Compound, Symmetry, Case, Method, Remark, Theoretical band gap Eg [eV], lab value
Hg2SeTe, R3m, "(11-20) surface, 11.2 Å film", HSEsol, -, 0.9, -
zinc-blende SiGe, F-43m, "(110) surface, 5.9 Å film, hydrogen-capped", WC, -, 1.5, "Si0.5Ge0.5 (alloy, amorphous): optical gap 1.45 eV (film, hydrogenated a-Si,Ge:H, about 50 at.% Ge, glow discharge, Tauc plot)"
LiMgN, Pnma, -, HSE06@PBE, -, 3.5, "LiMgN (alloy, Fm-3m): band gap 3.3 eV"
orthorhombic AlGa2InSb4, Ima2, -, LDA, doubtful: the gap is so narrow that the bands may be crossed or inverted, 0.0, -
tetragonal Nb2Ta2NaK3O12, P-4m2, -, HSE06@PBE, -, 3.7, -
α-quartz SiO2, P3221, -, HSEsol, -, 7.3, "band gap 9.0 eV (quartz, approximate)"
MgO (magnesium monoxide), -, "(001) surface, t_film = 4.3 Å", HSE, -, 4.7, bulk MgO (Fm-3m): band gap 7.8 eV (direct)
tetragonal WCuSrBaO6, I-4, -, vdW-DF-cx, doubtful: it relaxed to a cell whose proportions differ from the given one's by over 8%, 0.0, -
HfTiSe4, C2/m, "sheet, 3 layers", r²SCAN, doubtful: the gap is so narrow that the bands may be crossed or inverted, 0.1, -
c-boron nitride, -, "(110) surface, t_film = 7.6 Å", HSE06@PBE, -, 3.9, "bulk BN (zincblende, F-43m): band gap 6.4 eV (300 K, indirect)"
monoclinic Al3Cu2, C2/m, "(010) surface, t_film = 8.7 Å", GGA-PBEsol, -, 0.0, -
WMo2S3Se3, -, nanosheet, HSEsol, -, 2.1, -
cubic Pb4Te3Se, Pm-3m, -, GGA-PBEsol, -, 0.0, -
MgCl2 (anhydrous magnesium chloride), -, nanosheet, rSCAN, -, 5.4, -
CdCl2-type cobaltous chloride, -, -, HSE03, -, 3.9, "optical gap 3.35 eV (single crystal, charge-transfer absorption edge)"
ScN, -, "(001) film, about 11 Å thick, with Ti for the outermost Sc", WC, -, 0.0, -
CuInF4, Cmmm, -, GGA-PBE, -, 0.0, -
rhombohedral BiSbSeTe2, R3m, "nanosheet, 2-layer", revPBE+D3, -, 0.5, -
orthorhombic lithium selenoindate, -, "(010) surface, t_film = 12.6 Å", HSE06@PBE, -, 2.7, "bulk LiInSe2 (Pna21): band gap 2.83 eV (300 K, UV-vis-NIR transmission)"
rhombohedral AsSbSe2Te, R3m, "nanosheet, 2-layer", HSE06@PBE, -, 0.7, -
orthorhombic KCO2, Pbam, "(010) surface, t_film = 16.6 Å", GGA-PBE, -, 0.0, -
orthorhombic Nb2LiO5, Pmmn, "(010) surface, t_film = 12.1 Å", r²SCAN, -, 0.0, -
LiCdPtSn, F-43m, "(110) surface, 9.2 Å film", r2SCAN+rVV10, -, 0.0, -
galena (lead monosulfide), -, "(001) surface, t_film = 8.9 Å", HSE, -, 1.4, bulk PbS (Fm-3m): band gap 0.41 eV (bulk)
alpha-KHF2, I4/mcm, -, HSE06@PBE, -, 9.4, -
beta-zirconium monosilicide, Cmcm, "(010) surface, t_film = 14.8 Å", GGA-PBE, -, 0.0, "bulk ZrSi (B27, Pnma): band gap 0 eV (metallic, no gap)"
monoclinic Mg4SeTe3, Cm, "(010) surface, t_film = 4.5 Å", LDA, -, 3.0, -
rhombohedral FeBi2ScO6, R3, -, r2SCAN+rVV10, not the ground state, 1.9, -
trigonal NiTeSe, P3m1, "(11-20) surface, t_film = 3.7 Å", revPBE, doubtful: the gap is so narrow that the bands may be crossed or inverted, 0.0, -
1T-hafnium(IV) sulfide, P-3m1, -, vdW-DF-cx, -, 0.8, "band gap 2.02 eV (300 K, transmittance and thermoreflectance)"
MoTaTe2Se2, -, nanosheet, PBEsol+SOC, -, 0.0, -
scheelite-type zirconium orthogermanate, -, -, HSE06@PBE, -, 5.7, -